Crystal  Symmetry  System  Theory  Remark  Result  expt.
Nb$_{4}$CN$_{3}$  P$\bar{3}$m1  -  DFT (PBEsol)  -  volume per atom 10.8 Å³ per atom  -
GeSiO$_{4}$  Cc  ε$_{biax}$ = +1.6% in the (001) plane  DFT (PBE)  -  E(ε) − E(0) 1.456 meV/atom; avg. in-plane stress (+ = tension) 1.076 GPa  -
Hf$_{2}$NiCu  Amm2  ε$_{biax}$ = +1.6% in the (010) plane  DFT (PBEsol)  -  calculated bandgap 0.00 eV  -
WAs  I4$_{1}$md  -  PET-OMAD-S (machine-learned potential)  -  Voigt–Reuss–Hill shear modulus 74.24 GPa; E$_{Hill}$ 199.4 GPa; elastic modulus C$_{11}$ 304.2 GPa; elastic modulus C$_{12}$ 204.2 GPa; elastic modulus C$_{13}$ 166.8 GPa; elastic modulus C$_{33}$ 249.4 GPa  -
stannite copper cadmium tin selenide  I$\bar{4}$2m  -  r2SCAN meta-GGA  -  volume per atom 24.6 Å³ per atom  volume = 24.26 Å³/atom (diffraction)
Cd$_{4}$SeTe$_{3}$  R3m  ε$_{biax}$ = +1% in the (10$\bar{1}$0) plane  optB88-vdW  -  volume per atom 35.4 Å³ per atom  -
Ge3Sn  P3m1  -  PET-OMAD-S (machine-learned potential)  -  formation energy from the elements 0.07 eV/atom  -
WMoTe$_{4}$  -  2D sheet  SCAN  -  electron affinity (EA) 3.72 eV  -
Cu  Fm-3m  -  DFT (PBEsol)  -  mean density of states in a window of roughly ±0.2 eV centred on E$_{F}$ 0.299 states/eV per atom; Fermi-surface average of v$_{F}$ 10.92 10⁵ m/s; Voigt–Reuss–Hill shear modulus 58.30 GPa; E$_{Hill}$ 156.4 GPa; elastic modulus C$_{11}$ 204.4 GPa; elastic modulus C$_{12}$ 145.0 GPa  shear modulus = 47 GPa (298 K), Young's modulus = 117 GPa (bulk material), C11 = 168.4 GPa (fcc), C12 = 121.4 GPa (single crystal, 300 K)
Nb$_{2}$HfSi$_{6}$  C222  in the Nb$_{2}$VSi$_{6}$ lattice  r2SCAN meta-GGA  -  mean density of states in a window of roughly ±0.2 eV centred on E$_{F}$ 0.204 states/eV per atom  -
KAlSTe  Pmm2  -  PET-OMAD-S (machine-learned potential)  without LO-TO splitting  highest phonon wavenumber at q = 0 (without LO–TO splitting) 407 cm^-1  -
layered LiCoO2  R-3m  +1% uniaxial strain along [0001]  vdW-DF-cx  -  volume per atom 8.1 Å³ per atom  unstrained LiCoO2 (R-3m): volume = 8.04 Å³/atom (298 K, diffraction)
BiTaTe$_{4}$  Pmn2$_{1}$  -  PBE+D3(BJ)  -  formation energy from the elements -0.16 eV/atom  -
GeSb$_{2}$Te$_{4}$ (GST124)  -  2D sheet  LAK  doubtful  electron affinity (EA) 4.14 eV  -
AuI (gold(I) iodide)  -  2D sheet  DFT (PBE)  doubtful  electron effective mass 1.46 m_e  -
PbZnSSe  P4/mmm  -  r2SCAN meta-GGA  -  cell parameter a 3.988 Å; cell length c 5.811 Å; ρ$_{calc}$ 6.894 g/cm^3; mean distance to the closest neighbouring atom 2.820 Å; shortest Zn–neighbor distance in the first coordination shell 2.820 Å; maximum distance from Zn to its first-shell neighbors 2.905 Å  -
HfSnO$_{4}$  Cmmm  ε$_{biax}$ = +0.5% in the (001) plane  DFT (PBEsol)  -  volume per atom 12.4 Å³ per atom  -
CuSn$_{3}$  P6$_{3}$/mmc  -  DFT (PBEsol)  -  volume per atom 23.6 Å³ per atom  -
HfSiC$_{2}$  R3m  +2.25% [11$\bar{2}$0]/[1$\bar{1}$00] shear strain  r2SCAN meta-GGA  -  mean distance to the closest neighbouring atom 1.960 Å; shortest Hf–neighbor distance in the first coordination shell 2.090 Å; maximum distance from Hf to its first-shell neighbors 2.213 Å  -
B2NP  P-6m2  -  rev-vdW-DF2  -  m$_{h}$* (harmonic average over directions) 0.116 m_e  -
MoSeTe  -  2D sheet  HSE06 hybrid DFT  -  electron affinity (EA) 3.49 eV  -
Ca4Bi2O  I4/mmm  -3% uniaxial strain along [001]  DFT (PBEsol)  without LO-TO splitting  highest phonon wavenumber at q = 0 (without LO–TO splitting) 310 cm^-1  -
SnSi$_{11}$  C222  ε$_{biax}$ = -1.5% in the (001) plane  r2SCAN meta-GGA  -  mean density of states in a window of roughly ±0.4 eV centred on E$_{F}$ 0.338 states/eV per atom; avg. in-plane stress (+ = tension) -3.610 GPa  -
WMoS$_{3}$Te  Imm2  -  MACE-MPA-0+D3(BJ) (machine-learned potential)  without LO-TO splitting  highest phonon wavenumber at q = 0 (without LO–TO splitting) 464 cm^-1  -
CsMgCl$_{3}$ (cesium magnesium chloride)  R$\bar{3}$m  -  B3LYP  -  calculated bandgap 6.90 eV  CsMgCl3 (P63/mmc): band gap = 8.5 eV
ZrSnTe$_{4}$  P3m1  ε$_{biax}$ = +1.6% in the (0001) plane  PBE+D3(BJ)  -  mean density of states in a window of roughly ±0.2 eV centred on E$_{F}$ 0.382 states/eV per atom; E(ε) − E(0) 3.523 meV/atom; avg. in-plane stress (+ = tension) 1.186 GPa  -
In$_{3}$AlP$_{2}$As$_{2}$  Pmm2  ε$_{biax}$ = +3% in the (001) plane  GW (G0W0@PBE)  -  calculated bandgap 0.70 eV  -
Ag (silver)  Fm$\bar{3}$m  -  r2SCAN meta-GGA  -  volume per atom 17.3 Å³ per atom  volume = 16.87 Å³/atom (diffraction)
Ge$_{2}$Si$_{3}$  C2/m  -  PET-OMat-S (machine-learned potential)  -  lowest optical phonon frequency at Γ (imaginary shown as negative) 87.09 cm^-1  -
B2 TiRh  -  -  DFT (PBE)  -  calculated bandgap 0.00 eV  TiRh (phase not stated): band gap = 0 eV (a metal, no gap)
wurtzite SiGe  P6$_{3}$mc  ε$_{biax}$ = -0.8% in the (0001) plane  PET-OMat-S (machine-learned potential)  without LO-TO splitting  highest phonon wavenumber at q = 0 (without LO–TO splitting) 404 cm^-1  Si0.5Ge0.5 (diamond-type random alloy, Fd-3m): highest zone-centre phonon = 490 cm⁻¹ (film, 300 K, Raman scattering)
HfTa$_{2}$MoC$_{4}$  R3m  -  MACE-MPA-0 (machine-learned potential)  -  Voigt–Reuss–Hill shear modulus 199.9 GPa; E$_{Hill}$ 502.4 GPa; elastic modulus C$_{11}$ 600.8 GPa; elastic modulus C$_{12}$ 207.1 GPa; elastic modulus C$_{13}$ 229.5 GPa; elastic modulus C$_{33}$ 563.1 GPa  -